Crystal	Symmetry	Case	Method	Remark	Result	measured
trigonal AgCuAl$_{3}$	P$\bar{3}$m1	-	EAM (force field)	-	lowest ω$_{opt}$(Γ) (< 0 if imaginary) -25.92 cm^-1	-
Li2CdGeS4	Pmn21	-	LDA	-	theoretical bandgap energy 2.16 eV	band gap = 3.15 eV
monoclinic HgPb$_{2}$Br$_{4}$(110)	C2/m	12.7 Å thick layer	PBEsol	-	valence band maximum below the vacuum level 5.82 eV	-
CaAlF6	Fm-3m	(001) surface, 12.1 Å film	r2SCAN-L	-	density of states N(E) averaged over approximately E$_{F}$ ± 0.2 eV 1.564 states/eV per atom	-
monoclinic MgBeCdSe$_{3}$	Cc	-	TPSSh	-	theoretical bandgap energy 2.78 eV	-
TiMoReS$_{6}$	-	neutral sulfur-site vacancy (next to 2 Mo and 1 Ti) in a sheet, simulation box of 27 atoms	TASK	-	density of states N(E) averaged over approximately E$_{F}$ ± 0.4 eV 0.203 states/eV per atom	-
2H-CuAlO$_{2}$	-	cobalt replacing copper, substitution level 1/8	PBEsol	doubtful: the run may have ended in a false, metastable or unconverged electronic or spin state	substitutional energy 1.28 eV	-
orthorhombic Ba$_{3}$Au$_{3}$Ag$_{2}$	Cmcm	-	MACE-MPA-0 (machine-learned potential)	-	Hill-averaged shear modulus G$_{H}$ 13.13 GPa; E$_{Hill}$ 33.83 GPa; Voigt-Reuss-Hill Poisson ratio ν$_{VRH}$ 0.289; v$_{L}$ (polycrystal) 2.349 km/s; aggregate shear-wave velocity V$_{S}$ 1.280 km/s; Θ$_{D}$ (elastic) 134.5 K	-